Compound, Space group, System, measured, Method, Remark, Result
ZnAl₃, Cmmm, -, -, MACE-MPA-0 (machine-learned potential), -, volume 16.3 Å³/atom
Cu5ZnSe, P4/mmm, -, -, HSE06 hybrid DFT, -, volume 14.1 Å³/atom
BaCaBeSb₂, Cmc2₁, pressure: 0.5 GPa, -, DFT (PBEsol), without LO-TO splitting, highest zone-center phonon 371 cm-1
Y2PtCuAl4, Amm2, -, -, r2SCAN meta-GGA, -, formation energy -0.81 eV/atom
MgRuAl, Pmmm, -, -, HSE06 hybrid DFT, -, volume 18.2 Å³/atom
PtPdNi₂Si₂, P4mm, "+1.6% strain along [001], no Poisson relaxation", -, LAK, -, "density of states within about 0.2 eV of the Fermi level 0.180 states/eV per atom; energy relative to the unstrained cell 4.126 meV/atom; uniaxial stress, positive in tension 5.413 GPa"
HfVZnGa, F222, -, -, r2SCAN meta-GGA, -, lattice constant a 5.633 Å; lattice constant b 5.638 Å; lattice constant c 7.905 Å; density 9.645 g/cm³; mean distance to the nearest neighbour 2.806 Å; mean distance from V to its 12 nearest neighbours 2.810 Å
HfPtPd₂, I4/mmm, -, -, SOGGA, -, formation energy -0.90 eV/atom
Pd₅In, P4/mmm, -, -, HSE06 hybrid DFT, -, volume 15.8 Å³/atom
ordered Zr₀.₅Ti₀.₅Zn₅, C2/m, -, -, r²SCAN+SOC, -, volume 15.1 Å³/atom
Zr2InC, R3m, -, -, DFT (PBEsol), -, lowest optical phonon at the zone centre (negative if imaginary) 82.19 cm⁻¹; resistivity from phonons at 300 K (in the basal plane) 11.13 μΩ cm; resistivity from phonons at 300 K (along c) 76.60 μΩ cm; electron-phonon coupling constant λ 0.172; electrons' mean free path at 300 K 14.42 nm
Ta₃W₅, P4/mmm, -, -, MACE-MPA-0 (machine-learned potential), -, formation energy -0.11 eV/atom
LaTiN₂, R3̄m, -, -, HSE06 hybrid DFT, without LO-TO splitting, highest zone-center phonon 603 cm-1
ordered HfBr₂.₅Cl₀.₅, Amm2, -, -, rVV10, -, volume 29.4 Å³/atom
β-SrCN₂, R3̄m, pressure: 2 GPa, "SrCN2 (R-3m) at ambient pressure: volume = 17.12 Å³/atom (293 K, diffraction)", DFT (PBEsol), -, volume 16.4 Å³/atom
α-V₂O₅, Pmmn, "biaxial ε_∥ = +3%, (100) plane", unstrained V2O5 (Pmmn): static permittivity = 13.8, r²SCAN+D3(BJ), -, static dielectric constant 16.7